Calculations on Pd2B (space group Pnnm) (at 4 GPa) with PET-OMAD-S (machine-learned potential) yield an atomic volume of 12.2 Å^3/atom. In the lab, Pd2B (Pnnm) at ambient pressure shows a volume of 12.47 Å³/atom (diffraction).
Calculations on Cd3PtGa3Ge2 (space group P-62m) (at 3 GPa) with MS-B86bl yield an atomic volume of 18.4 Å^3/atom.